Calculations on 3C-SiC [F-43m] with PBE+D2 (remark: doubtful: it includes the strain energy of another functional's geometry) yield an enthalpy of formation of -0.30 eV per atom. Experiment gives SiC (F-43m) a formation enthalpy of -65.3 kJ/mol (cubic, beta, 298.15 K).
Calculations on VTeClBr [Imm2] with PBE+D3(BJ) yield an enthalpy of formation of -0.71 eV per atom.
Calculations on BiSbTe3 [C2] with PET-OMAD-S (machine-learned potential) yield an enthalpy of formation of -0.07 eV per atom.
Calculations on Sr2HfTiO6 [P4/mcc] with SevenNet-l3i5 (machine-learned potential) yield an enthalpy of formation of -3.25 eV per atom.
Calculations on RuTaCN [P4/mmm] with r2SCAN yield an enthalpy of formation of -0.12 eV per atom.
With rVV10, we obtain for thorutite (thorium titanate) (remark: doubtful: it includes the strain energy of another functional's geometry) an enthalpy of formation of -3.55 eV per atom. In the lab, it shows a formation enthalpy of -3.5642 eV/atom (monoclinic (thorutite), 298 K).
With PBE+U, we obtain for Fe₂CuSb₂O₈ [P-1] an enthalpy of formation of -1.59 eV per atom.
Calculations on Ga₃V₂Hf₃ [P6₃/mcm] with PBE yield an enthalpy of formation of -0.40 eV per atom.
Calculations on CuCoLaSi₂ [I-4m2] with PET-OMat-S (machine-learned potential) yield an enthalpy of formation of -0.59 eV per atom.
Calculations on Ge4Si3C [P3m1] with PBEsol (remark: doubtful: it includes the strain energy of another functional's geometry) yield an enthalpy of formation of 0.34 eV per atom.
Calculations on PbSc2NbO6 [R32] with PBE yield an enthalpy of formation of -2.49 eV per atom.
Calculations on Mg₃SSeTe [P3m1] with PW91 yield an enthalpy of formation of -1.20 eV per atom.
With PBEsol, we obtain for SrCeH6 [R-3m] an enthalpy of formation of -0.50 eV per atom.
With SevenNet-l3i5 (machine-learned potential), we obtain for Al₃NP₂ [I-4m2] an enthalpy of formation of -0.69 eV per atom.
With PBE+D4, we obtain for Cd₂Sb₂Te₅ [P-3m1] (remark: doubtful: it includes the strain energy of another functional's geometry) an enthalpy of formation of -0.21 eV per atom.
Calculations on NbVC₂ [P-6m2] with PBE yield an enthalpy of formation of -0.13 eV per atom.
With PW91, we obtain for ZrW₂N₃ [P3m1] (remark: doubtful: it includes the strain energy of another functional's geometry) an enthalpy of formation of -0.64 eV per atom.
Calculations on Ni2IrCuAl2 [P-4m2] with PBEsol yield an enthalpy of formation of -0.10 eV per atom.
With PET-OMat-S (machine-learned potential), we obtain for Hf2TiNiSi8 [Pm] an enthalpy of formation of -0.38 eV per atom.
With PBE+U, we obtain for V₄CsO₈ [Cm] an enthalpy of formation of -2.46 eV per atom.
With r²SCAN+D3(BJ), we obtain for paraelectric lithium niobate an enthalpy of formation of -2.79 eV per atom. In experiments on LiNbO3 (rhombohedral, R3c), the formation enthalpy is -1342 kJ/mol (powder, 298 K, oxide melt solution calorimetry with thermochemical cycle).
With PBE+D3(BJ), we obtain for Ag5CuIn2 [Pm] an enthalpy of formation of -0.01 eV per atom.
With BLYP, we obtain for Zn₃MnSeTe₃ [Amm2] (remark: doubtful: it includes the strain energy of another functional's geometry) an enthalpy of formation of -0.48 eV per atom.
Calculations on NaH₂Sb₃O₉ [P-1] with LAK (remark: doubtful: it includes the strain energy of another functional's geometry) yield an enthalpy of formation of -1.47 eV per atom.